InNaS2 (R-3m, No. 166) was studied in r²SCAN+rVV10, where its r2SCAN phonon thermal conductivity in the a direction at room temperature from Boltzmann transport theory equals 3.80 W/(m K), its κ_lat,b (300 K, BTE, r2SCAN) equals 3.80 W/(m K), its r2SCAN BTE lattice thermal conductivity along c at room temperature equals 2.15 W/(m K), its Λ_50 at room temperature (phonon BTE, r2SCAN) equals 12.3 nm, its average lattice thermal conductivity κ_L at room temperature without isotope scattering (Boltzmann transport equation, r2SCAN) equals 3.25 W/(m K) and its four-phonon contribution to the total scattering rate of heat-carrying phonons at room temperature (BTE, r2SCAN) equals 9.0 %.

F2Ge2Ho3LiO8 (C2/c, No. 15) was studied in DFT-r2SCAN, where its r2SCAN phonon thermal conductivity in the a direction at room temperature from Boltzmann transport theory equals 2.64 W/(m K), its κ_lat,b (300 K, BTE, r2SCAN) equals 2.71 W/(m K), its r2SCAN BTE lattice thermal conductivity along c at room temperature equals 2.84 W/(m K), its Λ_50 at room temperature (phonon BTE, r2SCAN) equals 38.9 nm, its average lattice thermal conductivity κ_L at room temperature without isotope scattering (Boltzmann transport equation, r2SCAN) equals 2.73 W/(m K) and its four-phonon contribution to the total scattering rate of heat-carrying phonons at room temperature (BTE, r2SCAN) equals 7.4 %.

Within DFT-r2SCAN, Ca2O8Zr3 (C2/m, No. 12) is found to have a r2SCAN phonon thermal conductivity in the a direction at room temperature from Boltzmann transport theory of 5.02 W/(m K), a κ_lat,b (300 K, BTE, r2SCAN) of 6.61 W/(m K), a r2SCAN BTE lattice thermal conductivity along c at room temperature of 7.72 W/(m K), a Λ_50 at room temperature (phonon BTE, r2SCAN) of 45.3 nm, an average lattice thermal conductivity κ_L at room temperature without isotope scattering (Boltzmann transport equation, r2SCAN) of 6.42 W/(m K) and a four-phonon contribution to the total scattering rate of heat-carrying phonons at room temperature (BTE, r2SCAN) of 4.2 %.

CaF5Fe (P21/c, No. 14) was studied in DFT-r2SCAN (remark: without scattering by spins), where its r2SCAN phonon thermal conductivity in the a direction at room temperature from Boltzmann transport theory equals 1.60 W/(m K), its κ_lat,b (300 K, BTE, r2SCAN) equals 1.83 W/(m K), its r2SCAN BTE lattice thermal conductivity along c at room temperature equals 1.84 W/(m K), its average lattice thermal conductivity κ_L at room temperature without isotope scattering (Boltzmann transport equation, r2SCAN) equals 1.77 W/(m K) and its LTC in the direction of easiest heat flow at room temperature from the phonon Boltzmann equation at the r2SCAN level equals 1.88 W/(m K).

Within r²SCAN+rVV10, ilmenite-type LiNbO3 is found to have a r2SCAN phonon thermal conductivity in the a direction at room temperature from Boltzmann transport theory of 3.97 W/(m K), a κ_lat,b (300 K, BTE, r2SCAN) of 3.97 W/(m K), a r2SCAN BTE lattice thermal conductivity along c at room temperature of 3.24 W/(m K), a Λ_50 at room temperature (phonon BTE, r2SCAN) of 14.4 nm, an average lattice thermal conductivity κ_L at room temperature without isotope scattering (Boltzmann transport equation, r2SCAN) of 3.73 W/(m K) and a four-phonon contribution to the total scattering rate of heat-carrying phonons at room temperature (BTE, r2SCAN) of 12.2 %. When LiNbO3 (R3c) is measured, the thermal conductivity is 4.5 W/(m K) (single crystal, in the basal plane, 300 K) and the thermal conductivity is 4.4 W/(m K) (single crystal, along c, 300 K).

Within DFT-r2SCAN, BaO9Si3Ti (P-6c2, No. 188) is found to have a r2SCAN phonon thermal conductivity in the a direction at room temperature from Boltzmann transport theory of 2.50 W/(m K), a κ_lat,b (300 K, BTE, r2SCAN) of 2.50 W/(m K), a r2SCAN BTE lattice thermal conductivity along c at room temperature of 4.42 W/(m K), a Λ_50 at room temperature (phonon BTE, r2SCAN) of 8.5 nm, an average lattice thermal conductivity κ_L at room temperature without isotope scattering (Boltzmann transport equation, r2SCAN) of 3.19 W/(m K) and a four-phonon contribution to the total scattering rate of heat-carrying phonons at room temperature (BTE, r2SCAN) of 7.0 %.

MgO4Sc2 (Fd-3m, No. 227) was studied in DFT-r2SCAN, where its r2SCAN phonon thermal conductivity in the a direction at room temperature from Boltzmann transport theory equals 23.13 W/(m K), its κ_lat,b (300 K, BTE, r2SCAN) equals 23.13 W/(m K), its r2SCAN BTE lattice thermal conductivity along c at room temperature equals 23.13 W/(m K), its Λ_50 at room temperature (phonon BTE, r2SCAN) equals 113.8 nm, its average lattice thermal conductivity κ_L at room temperature without isotope scattering (Boltzmann transport equation, r2SCAN) equals 23.30 W/(m K) and its four-phonon contribution to the total scattering rate of heat-carrying phonons at room temperature (BTE, r2SCAN) equals 3.3 %.

Within DFT-r2SCAN, MgS3Zn2 (Cmc21, No. 36) is found to have a r2SCAN phonon thermal conductivity in the a direction at room temperature from Boltzmann transport theory of 14.48 W/(m K), a κ_lat,b (300 K, BTE, r2SCAN) of 15.49 W/(m K), a r2SCAN BTE lattice thermal conductivity along c at room temperature of 16.80 W/(m K), a Λ_50 at room temperature (phonon BTE, r2SCAN) of 289.9 nm, an average lattice thermal conductivity κ_L at room temperature without isotope scattering (Boltzmann transport equation, r2SCAN) of 16.05 W/(m K) and a four-phonon contribution to the total scattering rate of heat-carrying phonons at room temperature (BTE, r2SCAN) of 10.0 %.

CaO4S (P6222, No. 180) was studied in DFT-r2SCAN, where its r2SCAN phonon thermal conductivity in the a direction at room temperature from Boltzmann transport theory equals 2.34 W/(m K), its κ_lat,b (300 K, BTE, r2SCAN) equals 2.34 W/(m K), its r2SCAN BTE lattice thermal conductivity along c at room temperature equals 3.54 W/(m K), its Λ_50 at room temperature (phonon BTE, r2SCAN) equals 14.2 nm, its average lattice thermal conductivity κ_L at room temperature without isotope scattering (Boltzmann transport equation, r2SCAN) equals 2.75 W/(m K) and its four-phonon contribution to the total scattering rate of heat-carrying phonons at room temperature (BTE, r2SCAN) equals 16.1 %. Experimentally, CaO4S (anhydrite, Cmcm) has a thermal conductivity of 5.1 W/(m K) and a thermal conductivity of 5.61 W/(m K) (polycrystal, 293 K, natural aggregate, density 2.91 g/cm3, mean of 3).

BCa3O3P (P63/mmc, No. 194) was studied in r²SCAN+rVV10, where its r2SCAN phonon thermal conductivity in the a direction at room temperature from Boltzmann transport theory equals 3.62 W/(m K), its κ_lat,b (300 K, BTE, r2SCAN) equals 3.62 W/(m K), its r2SCAN BTE lattice thermal conductivity along c at room temperature equals 4.10 W/(m K), its Λ_50 at room temperature (phonon BTE, r2SCAN) equals 15.8 nm, its average lattice thermal conductivity κ_L at room temperature without isotope scattering (Boltzmann transport equation, r2SCAN) equals 3.85 W/(m K) and its four-phonon contribution to the total scattering rate of heat-carrying phonons at room temperature (BTE, r2SCAN) equals 10.4 %.

Within r²SCAN+rVV10, In5Sb3SnTe (P1, No. 1) (remark: without scattering by electrons) is found to have a r2SCAN phonon thermal conductivity in the a direction at room temperature from Boltzmann transport theory of 5.62 W/(m K), a κ_lat,b (300 K, BTE, r2SCAN) of 5.69 W/(m K), a r2SCAN BTE lattice thermal conductivity along c at room temperature of 5.67 W/(m K), an average lattice thermal conductivity κ_L at room temperature without isotope scattering (Boltzmann transport equation, r2SCAN) of 5.72 W/(m K) and a LTC in the direction of easiest heat flow at room temperature from the phonon Boltzmann equation at the r2SCAN level of 5.77 W/(m K).

Cr4SiSe8 (F-43m) was studied in DFT-r2SCAN (remark: without scattering by spins), where its r2SCAN phonon thermal conductivity in the a direction at room temperature from Boltzmann transport theory equals 7.69 W/(m K), its κ_lat,b (300 K, BTE, r2SCAN) equals 7.69 W/(m K), its r2SCAN BTE lattice thermal conductivity along c at room temperature equals 7.69 W/(m K), its average lattice thermal conductivity κ_L at room temperature without isotope scattering (Boltzmann transport equation, r2SCAN) equals 7.83 W/(m K) and its LTC in the direction of easiest heat flow at room temperature from the phonon Boltzmann equation at the r2SCAN level equals 7.69 W/(m K).

Within DFT-r2SCAN, HfZrO4 (P-4m2) is found to have a r2SCAN phonon thermal conductivity in the a direction at room temperature from Boltzmann transport theory of 3.91 W/(m K), a κ_lat,b (300 K, BTE, r2SCAN) of 3.91 W/(m K), a r2SCAN BTE lattice thermal conductivity along c at room temperature of 2.99 W/(m K), a Λ_50 at room temperature (phonon BTE, r2SCAN) of 1.5 nm, an average lattice thermal conductivity κ_L at room temperature without isotope scattering (Boltzmann transport equation, r2SCAN) of 3.61 W/(m K) and a four-phonon contribution to the total scattering rate of heat-carrying phonons at room temperature (BTE, r2SCAN) of 13.0 %.

AuTa3O8 (Ibam) was studied in DFT-r2SCAN, where its r2SCAN phonon thermal conductivity in the a direction at room temperature from Boltzmann transport theory equals 2.68 W/(m K), its κ_lat,b (300 K, BTE, r2SCAN) equals 1.83 W/(m K), its r2SCAN BTE lattice thermal conductivity along c at room temperature equals 2.22 W/(m K), its Λ_50 at room temperature (phonon BTE, r2SCAN) equals 1.4 nm, its average lattice thermal conductivity κ_L at room temperature without isotope scattering (Boltzmann transport equation, r2SCAN) equals 2.24 W/(m K) and its four-phonon contribution to the total scattering rate of heat-carrying phonons at room temperature (BTE, r2SCAN) equals 13.0 %.

Within DFT-r2SCAN, Li2O4Rb2Si (P-1, No. 2) is found to have a r2SCAN phonon thermal conductivity in the a direction at room temperature from Boltzmann transport theory of 1.47 W/(m K), a κ_lat,b (300 K, BTE, r2SCAN) of 1.43 W/(m K), a r2SCAN BTE lattice thermal conductivity along c at room temperature of 1.08 W/(m K), a Λ_50 at room temperature (phonon BTE, r2SCAN) of 12.0 nm, an average lattice thermal conductivity κ_L at room temperature without isotope scattering (Boltzmann transport equation, r2SCAN) of 1.33 W/(m K) and a four-phonon contribution to the total scattering rate of heat-carrying phonons at room temperature (BTE, r2SCAN) of 16.0 %.

chalcopyrite CuGaTe2 was studied in r²SCAN+rVV10, where its r2SCAN phonon thermal conductivity in the a direction at room temperature from Boltzmann transport theory equals 13.21 W/(m K), its κ_lat,b (300 K, BTE, r2SCAN) equals 13.21 W/(m K), its r2SCAN BTE lattice thermal conductivity along c at room temperature equals 13.17 W/(m K), its Λ_50 at room temperature (phonon BTE, r2SCAN) equals 200.2 nm, its average lattice thermal conductivity κ_L at room temperature without isotope scattering (Boltzmann transport equation, r2SCAN) equals 13.47 W/(m K) and its four-phonon contribution to the total scattering rate of heat-carrying phonons at room temperature (BTE, r2SCAN) equals 15.3 %. Experimentally, it has a thermal conductivity of 6.7 W/(m K) (300 K, less the electrons' part, lattice part) and a thermal conductivity of 0.064 W/(cm K), or 6.4 W/(m K) (chalcopyrite).

Within r²SCAN+rVV10, chalcopyrite Sb2SiZn is found to have a r2SCAN phonon thermal conductivity in the a direction at room temperature from Boltzmann transport theory of 21.87 W/(m K), a κ_lat,b (300 K, BTE, r2SCAN) of 21.87 W/(m K), a r2SCAN BTE lattice thermal conductivity along c at room temperature of 20.50 W/(m K), a Λ_50 at room temperature (phonon BTE, r2SCAN) of 441.0 nm, an average lattice thermal conductivity κ_L at room temperature without isotope scattering (Boltzmann transport equation, r2SCAN) of 21.97 W/(m K) and a 4ph share of heat-carrying phonon scattering at room temperature in vdW-corrected r2SCAN of 14.8 %.

Within DFT-r2SCAN, normal spinel In2MgO4 is found to have a r2SCAN phonon thermal conductivity in the a direction at room temperature from Boltzmann transport theory of 24.61 W/(m K), a κ_lat,b (300 K, BTE, r2SCAN) of 24.61 W/(m K), a r2SCAN BTE lattice thermal conductivity along c at room temperature of 24.61 W/(m K), a Λ_50 at room temperature (phonon BTE, r2SCAN) of 245.5 nm, an average lattice thermal conductivity κ_L at room temperature without isotope scattering (Boltzmann transport equation, r2SCAN) of 24.70 W/(m K) and a four-phonon contribution to the total scattering rate of heat-carrying phonons at room temperature (BTE, r2SCAN) of 5.0 %.

NbO4Tl (P2/c, No. 13) was studied in DFT-r2SCAN, where its r2SCAN phonon thermal conductivity in the a direction at room temperature from Boltzmann transport theory equals 5.43 W/(m K), its κ_lat,b (300 K, BTE, r2SCAN) equals 3.35 W/(m K), its r2SCAN BTE lattice thermal conductivity along c at room temperature equals 6.86 W/(m K), its Λ_50 at room temperature (phonon BTE, r2SCAN) equals 19.2 nm, its average lattice thermal conductivity κ_L at room temperature without isotope scattering (Boltzmann transport equation, r2SCAN) equals 5.22 W/(m K) and its four-phonon contribution to the total scattering rate of heat-carrying phonons at room temperature (BTE, r2SCAN) equals 5.8 %.

PoSr (Fm-3m, No. 225) was studied in DFT-r2SCAN, where its r2SCAN phonon thermal conductivity in the a direction at room temperature from Boltzmann transport theory equals 6.28 W/(m K), its κ_lat,b (300 K, BTE, r2SCAN) equals 6.28 W/(m K), its r2SCAN BTE lattice thermal conductivity along c at room temperature equals 6.28 W/(m K), its Λ_50 at room temperature (phonon BTE, r2SCAN) equals 31.1 nm, its average lattice thermal conductivity κ_L at room temperature without isotope scattering (Boltzmann transport equation, r2SCAN) equals 6.29 W/(m K) and its Γ_4ph/Γ_total of heat-carrying phonons (r2SCAN, 300 K) equals 14.9 %.

ordered MgSn0.5Ge0.5N2 (I-42m, No. 121) was studied in DFT-r2SCAN, where its r2SCAN phonon thermal conductivity in the a direction at room temperature from Boltzmann transport theory equals 61.04 W/(m K), its κ_lat,b (300 K, BTE, r2SCAN) equals 61.04 W/(m K), its r2SCAN BTE lattice thermal conductivity along c at room temperature equals 45.83 W/(m K), its Λ_50 at room temperature (phonon BTE, r2SCAN) equals 228.2 nm, its average lattice thermal conductivity κ_L at room temperature without isotope scattering (Boltzmann transport equation, r2SCAN) equals 64.81 W/(m K) and its four-phonon contribution to the total scattering rate of heat-carrying phonons at room temperature (BTE, r2SCAN) equals 1.9 %.

Within DFT-r2SCAN, M'-LuO4Ta is found to have a r2SCAN phonon thermal conductivity in the a direction at room temperature from Boltzmann transport theory of 5.54 W/(m K), a κ_lat,b (300 K, BTE, r2SCAN) of 2.99 W/(m K), a r2SCAN BTE lattice thermal conductivity along c at room temperature of 5.82 W/(m K), a Λ_50 at room temperature (phonon BTE, r2SCAN) of 12.3 nm, an average lattice thermal conductivity κ_L at room temperature without isotope scattering (Boltzmann transport equation, r2SCAN) of 4.81 W/(m K) and a four-phonon contribution to the total scattering rate of heat-carrying phonons at room temperature (BTE, r2SCAN) of 7.9 %.

Within r²SCAN+rVV10, CrSe3Si (R-3, No. 148) (remark: without scattering by spins) is found to have a r2SCAN phonon thermal conductivity in the a direction at room temperature from Boltzmann transport theory of 25.44 W/(m K), a κ_lat,b (300 K, BTE, r2SCAN) of 25.44 W/(m K), a r2SCAN BTE lattice thermal conductivity along c at room temperature of 2.15 W/(m K), an average lattice thermal conductivity κ_L at room temperature without isotope scattering (Boltzmann transport equation, r2SCAN) of 18.41 W/(m K) and a vdW-corrected r2SCAN phonon thermal conductivity κ_ph in the direction of best heat conduction at room temperature of 25.4 W/(m K).

ScSe2 (C2/m) was studied in DFT-r2SCAN, where its r2SCAN phonon thermal conductivity in the a direction at room temperature from Boltzmann transport theory equals 2.80 W/(m K), its κ_lat,b (300 K, BTE, r2SCAN) equals 7.65 W/(m K), its r2SCAN BTE lattice thermal conductivity along c at room temperature equals 6.70 W/(m K), its Λ_50 at room temperature (phonon BTE, r2SCAN) equals 30.1 nm, its average lattice thermal conductivity κ_L at room temperature without isotope scattering (Boltzmann transport equation, r2SCAN) equals 5.86 W/(m K) and its four-phonon contribution to the total scattering rate of heat-carrying phonons at room temperature (BTE, r2SCAN) equals 8.3 %.

Within DFT-r2SCAN, CuInSe4Si (I-4, No. 82) is found to have a r2SCAN phonon thermal conductivity in the a direction at room temperature from Boltzmann transport theory of 4.39 W/(m K), a κ_lat,b (300 K, BTE, r2SCAN) of 4.39 W/(m K), a r2SCAN BTE lattice thermal conductivity along c at room temperature of 6.28 W/(m K), a Λ_50 at room temperature (phonon BTE, r2SCAN) of 104.6 nm, an average lattice thermal conductivity κ_L at room temperature without isotope scattering (Boltzmann transport equation, r2SCAN) of 5.07 W/(m K) and a four-phonon contribution to the total scattering rate of heat-carrying phonons at room temperature (BTE, r2SCAN) of 13.9 %.

Within r²SCAN+rVV10, chalcopyrite GeSb2Zn is found to have a r2SCAN phonon thermal conductivity in the a direction at room temperature from Boltzmann transport theory of 16.99 W/(m K), a κ_lat,b (300 K, BTE, r2SCAN) of 16.99 W/(m K), a r2SCAN BTE lattice thermal conductivity along c at room temperature of 16.29 W/(m K), a Λ_50 at room temperature (phonon BTE, r2SCAN) of 242.6 nm, an average lattice thermal conductivity κ_L at room temperature without isotope scattering (Boltzmann transport equation, r2SCAN) of 17.18 W/(m K) and a four-phonon contribution to the total scattering rate of heat-carrying phonons at room temperature (BTE, r2SCAN) of 14.2 %.

tetradymite-type Sb2Te2Se (R-3m) was studied in r²SCAN+rVV10, where its r2SCAN phonon thermal conductivity in the a direction at room temperature from Boltzmann transport theory equals 2.54 W/(m K), its κ_lat,b (300 K, BTE, r2SCAN) equals 2.54 W/(m K), its r2SCAN BTE lattice thermal conductivity along c at room temperature equals 0.68 W/(m K), its Λ_50 at room temperature (phonon BTE, r2SCAN) equals 21.2 nm, its average lattice thermal conductivity κ_L at room temperature without isotope scattering (Boltzmann transport equation, r2SCAN) equals 1.93 W/(m K) and its four-phonon contribution to the total scattering rate of heat-carrying phonons at room temperature (BTE, r2SCAN) equals 9.5 %.

As2SrZn2 (P-3m1, No. 164) was studied in DFT-r2SCAN, where its r2SCAN phonon thermal conductivity in the a direction at room temperature from Boltzmann transport theory equals 5.87 W/(m K), its κ_lat,b (300 K, BTE, r2SCAN) equals 5.87 W/(m K), its r2SCAN BTE lattice thermal conductivity along c at room temperature equals 3.28 W/(m K), its Λ_50 at room temperature (phonon BTE, r2SCAN) equals 46.4 nm, its average lattice thermal conductivity κ_L at room temperature without isotope scattering (Boltzmann transport equation, r2SCAN) equals 5.05 W/(m K) and its four-phonon contribution to the total scattering rate of heat-carrying phonons at room temperature (BTE, r2SCAN) equals 7.5 %.

ordered InSe0.75S0.25 (P63mc, No. 186) was studied in r²SCAN+rVV10, where its r2SCAN phonon thermal conductivity in the a direction at room temperature from Boltzmann transport theory equals 11.09 W/(m K), its κ_lat,b (300 K, BTE, r2SCAN) equals 11.09 W/(m K), its r2SCAN BTE lattice thermal conductivity along c at room temperature equals 0.85 W/(m K), its Λ_50 at room temperature (phonon BTE, r2SCAN) equals 77.2 nm, its average lattice thermal conductivity κ_L at room temperature without isotope scattering (Boltzmann transport equation, r2SCAN) equals 7.82 W/(m K) and its four-phonon contribution to the total scattering rate of heat-carrying phonons at room temperature (BTE, r2SCAN) equals 14.9 %.

LiGaTeS (I212121) was studied in r²SCAN+rVV10, where its r2SCAN phonon thermal conductivity in the a direction at room temperature from Boltzmann transport theory equals 4.71 W/(m K), its κ_lat,b (300 K, BTE, r2SCAN) equals 5.13 W/(m K), its r2SCAN BTE lattice thermal conductivity along c at room temperature equals 5.71 W/(m K), its Λ_50 at room temperature (phonon BTE, r2SCAN) equals 66.2 nm, its average lattice thermal conductivity κ_L at room temperature without isotope scattering (Boltzmann transport equation, r2SCAN) equals 5.31 W/(m K) and its four-phonon contribution to the total scattering rate of heat-carrying phonons at room temperature (BTE, r2SCAN) equals 9.8 %.

Within DFT-r2SCAN, Ca3Ga2P4 (C2/c, No. 15) is found to have a r2SCAN phonon thermal conductivity in the a direction at room temperature from Boltzmann transport theory of 2.21 W/(m K), a κ_lat,b (300 K, BTE, r2SCAN) of 2.24 W/(m K), a r2SCAN BTE lattice thermal conductivity along c at room temperature of 1.90 W/(m K), a Λ_50 at room temperature (phonon BTE, r2SCAN) of 30.6 nm, an average lattice thermal conductivity κ_L at room temperature without isotope scattering (Boltzmann transport equation, r2SCAN) of 2.12 W/(m K) and a four-phonon contribution to the total scattering rate of heat-carrying phonons at room temperature (BTE, r2SCAN) of 14.3 %.

BiPdSbO6 (P312) was studied in DFT-r2SCAN, where its r2SCAN phonon thermal conductivity in the a direction at room temperature from Boltzmann transport theory equals 7.67 W/(m K), its κ_lat,b (300 K, BTE, r2SCAN) equals 7.67 W/(m K), its r2SCAN BTE lattice thermal conductivity along c at room temperature equals 5.86 W/(m K), its Λ_50 at room temperature (phonon BTE, r2SCAN) equals 26.9 nm, its average lattice thermal conductivity κ_L at room temperature without isotope scattering (Boltzmann transport equation, r2SCAN) equals 7.10 W/(m K) and its four-phonon contribution to the total scattering rate of heat-carrying phonons at room temperature (BTE, r2SCAN) equals 7.6 %.